Simulation summary

| Crystal | Symmetry | System | experiment | Theory | Remark | Result |
|---|---|---|---|---|---|---|
| CuSnSb | P3m1 | - | - | SevenNet-l3i5 (machine-learned potential) | doubtful: it relaxed to a cell whose proportions differ from the given one's by over 8% | lowest Γ-point phonon frequency excluding acoustic modes (imaginary reported as negative) 75.56 cm-1 |
| NbS<sub>2</sub> | No. 166 | ε_[11-20] = -1%, uniaxial | - | r2SCAN+rVV10 | - | D(E) averaged from about 0.2 eV below to about 0.2 eV above E<sub>F</sub> 0.599 states/eV per atom; average v<sub>F</sub> 4.443 10⁵ m/s; strain energy 0.868 meV per atom; axial stress under uniaxial loading (tensile positive) -1.399 GPa |
| PdAgSn6 | R-3 | - | - | PET-OMat-S (machine-learned potential) | - | isotropic shear modulus μ (Hill approximation) 13.41 GPa; VRH-averaged elastic modulus E 37.06 GPa; single-crystal elastic constant C11 76.69 GPa; single-crystal elastic constant C12 54.35 GPa; single-crystal elastic constant C13 34.43 GPa; single-crystal elastic constant C33 74.74 GPa |
| MgCdZn<sub>4</sub>Te<sub>6</sub> | No. 156 | - | - | DFT-PBEsol | - | calculated minimum direct band gap 0.962 eV |
| CaSnCl6 | R-3 | - | - | SCAN | doubtful: it includes the strain energy of another functional's geometry | formation energy from the elements -1.71 eV/atom |
| LiK<sub>2</sub>F<sub>6</sub> | No. 189 | - | - | DFT (r2SCAN) | doubtful: a missing or small moment may come from starting with too little spin, or none | D(E) averaged from about 0.2 eV below to about 0.2 eV above E<sub>F</sub> 1.806 states/eV per atom |
| In<sub>4</sub>AlNSb<sub>4</sub> | No. 160 | - | - | PET-OMAD-S (machine-learned potential) | without LO-TO splitting | highest optical phonon frequency at Γ 698 cm-1 |
| FeTi<sub>2</sub>Si<sub>2</sub> | No. 71 | applied [001]–[010] shear of +3% | - | PBEsol+DMFT | - | largest lasting magnetic moment of any d shell in the paramagnetic regime 0.335 Bohr magnetons; max. d-shell μ<sub>inst</sub> 1.749 Bohr magnetons; quasiparticle mass enhancement factor m*/m<sub>b</sub> 1.314 |
| Cd<sub>2</sub>Mg<sub>3</sub>S<sub>3</sub>Se<sub>2</sub> | No. 44 | - | - | DFT-PBEsol | - | electron effective mass 0.18 m₀ |
| HfSnO<sub>4</sub> | No. 119 | - | - | HSE06+BSE | - | binding energy of the lowest Q = 0 exciton 0.461 eV; lowest dipole-allowed exciton energy 4.723 eV; refractive index n at 589 nm with electron-hole interaction 2.062 |
| FeCo2Ga4 | I4/mmm | -2.4% biaxial strain in the (001) plane | - | DFT-PBEsol | - | V/N 12.6 Å³ per atom |
| Pb2Zn2SSe3 | R3m | - | - | SG4 | - | electron effective mass 0.59 m₀ |
| BiVCl<sub>6</sub> | No. 148 | - | - | hybrid DFT (HSE06) | doubtful: it includes the strain energy of another functional's geometry | formation energy from the elements -1.27 eV/atom |
| InFeIr<sub>2</sub> | No. 221 | - | - | vdW-DF-C09 | - | net spin moment 1.04 μ_B/atom |
| VFeCoNi | No. 47 | fixed VRuCoNi cell | - | DFT (r2SCAN) | doubtful | net spin moment 0.46 μ_B/atom |
| P | No. 205 | - | P (Cmce): volume 19.03 Å³/atom (293 K, diffraction) | rev-vdW-DF2 | - | V/N 32.7 Å³ per atom |
| Gd<sub>2</sub>Rh<sub>3</sub>Al | No. 166 | - | - | DFT-PBEsol | - | lowest Γ-point phonon frequency excluding acoustic modes (imaginary reported as negative) 75.65 cm-1 |
| Pd<sub>3</sub>AuIn<sub>5</sub>Sn<sub>3</sub> | No. 8 | - | - | DFT (r2SCAN) | - | mean Pd-site bond distance (CN = 8) 2.785 Å |
| TaMoNiAl | No. 216 | - | - | TPSS | - | D(E) averaged from about 0.2 eV below to about 0.2 eV above E<sub>F</sub> 0.465 states/eV per atom; average v<sub>F</sub> 2.293 10⁵ m/s |
| CdHg<sub>3</sub>Te<sub>4</sub> | No. 31 | - | - | GAM | - | V/N 39.4 Å³ per atom |
| NiPtAgCuTi4 | Pmm2 | - | - | DFT-PBEsol | - | formation energy from the elements -0.24 eV/atom |
| La<sub>2</sub>Ni<sub>4</sub>ZnGa<sub>3</sub> | No. 115 | +2.4% uniaxial deformation along [110], cell otherwise fixed | - | DFT (r2SCAN) | - | avg. NN distance r<sub>NN</sub> 2.590 Å; shortest Zn–neighbor distance in the first coordination shell 2.474 Å; first-shell Zn bond distance (max.) 2.474 Å |
| AlN | - | - | refractive index 2.15 (wurtzite, 300 K, infrared) | HSE06+BSE | - | refractive index n at 589 nm with electron-hole interaction 2.226 |
| HfVSb | No. 139 | +1% equibiaxial strain in (110), other strain components zero | - | revTPSS | - | D(E) averaged from about 0.2 eV below to about 0.2 eV above E<sub>F</sub> 0.558 states/eV per atom |